DFT results

According to PBE+D3(BJ), Nb2W2SSe7 (P3m1) has a mean density of states in a window of roughly ±0.4 eV centred on E_F of 0.389 states/eV per atom.
According to DFT (PBEsol), IrPtSi2(100) surface (Pmn21) (3.5 Å film) has a γ_surf of 1.69 J/m².
At the PBE0@PBE level, a two-dimensional (2D) nanosheet of InGa2Se2S (Cm) (2 layers) (remark: doubtful) shows a valence band maximum below the vacuum level of 6.36 eV.
According to DFT (PBE), a neutral nitrogen vacancy (site 3 of 4) in Ge2SiN4 (R3m) (28-atom cell) has an average displacement of first-nearest-neighbor atoms away from the defect site of -0.007 Å and a greatest distance moved by any host atom of 0.168 Å.
According to DFT (PBE), Fe2O3 (R-3c) has a unit cell dimension a of 4.800 Å, a cell length c of 13.37 Å, a calculated density of 5.963 g/cm^3, an average nearest-neighbor distance of 1.906 Å and a shortest nearest-neighbor distance of 1.906 Å. Measurements on Fe2O3 (R-3c) find a = 5.034, c = 13.744 Å (powder XRD) and a density of 5.24 g/cm³ (trigonal, 293 K).
At the DFT (PBEsol) level, K4HfZrF12 (C2) shows an average distance d_avg from Hf to the 8 nearest atoms of 2.111 Å and an average distance d_avg from Zr to the 8 nearest atoms of 2.114 Å.
At the DFT (PBE) level, a (0001) film of Fe3Co2 (about 8 Å thick ({111} on the underlying cubic axes), with Mn for the outermost Co) shows a mean density of states in a window of roughly ±0.2 eV centred on E_F of 1.104 states/eV per atom, a spin polarization near the Fermi level of -58.82 % and a largest atomic spin magnetic moment of 3.749 μB.
At the DFT (r2SCAN) level, NaLiAl2O4 (C2221) shows a directional harmonic mean hole mass ⟨1/m_h*⟩⁻¹ of 2.674 mₑ, a Hill-averaged shear modulus G_H of 46.10 GPa, a VRH Young's modulus of 118.1 GPa, a maximum phonon frequency at Γ (simulation cell) of 878.8 cm⁻¹, an enthalpy of mixing ΔH_mix from the P41212 end members LiAlO2 and NaAlO2 of 21.79 meV per atom and a ν_VRH of 0.281.
According to DFT (PBE), In2NP(11-20) surface (P3m1) (3.9 Å film) has an average nearest-neighbor distance of 2.176 Å, a film thickness (nucleus to nucleus) of 3.032 Å and a shortest nearest-neighbor distance of 2.067 Å.
At the HSE06@PBE level, SnSeS(110) surface (Imma) (10.8 Å film) shows a valence band maximum below the vacuum level of 6.42 eV.
At the DFT (PBE) level, a silicon substitutional on bismuth in a sheet of Bi2Te3 (12.5% Si) (remark: doubtful: the moment doesn't fit the electron count, so bands are partly filled on this k-mesh) shows a M_tot per cell of 0.778 μB and a largest atomic spin magnetic moment of 0.129 μB.
At the DFT (PBEsol) level, neutral nitrogen on the carbon site in Ta4CN (P-3m1) (24-atom cell) shows a mean density of states in a window of roughly ±0.4 eV centred on E_F of 0.373 states/eV per atom.
According to DFT (PBE), TiAg(100) surface (P4/nmm) (5.7 Å film) has a WF of 3.65 eV.
According to DFT (PBEsol), a (11-20) film of InGaN2 (about 8 Å thick (on the ordered crystal's own axes), with Al for the outermost In) has a conduction band minimum below the vacuum level of 4.55 eV.
According to PBE+D3(BJ), 4H-SnSe2 (P63mc) has a unit cell dimension a of 3.832 Å, a cell length c of 12.00 Å, a calculated density of 6.018 g/cm^3, an average nearest-neighbor distance of 2.727 Å and an avg. interlayer spacing of 6.002 Å. Experiment gives SnSe2 (trigonal, P-3m1) a density of 6.01 g/cm³.
According to PET-OMat-S (machine-learned potential), HfMoP2 (Imm2) has a formation energy per atom of -0.90 eV per atom.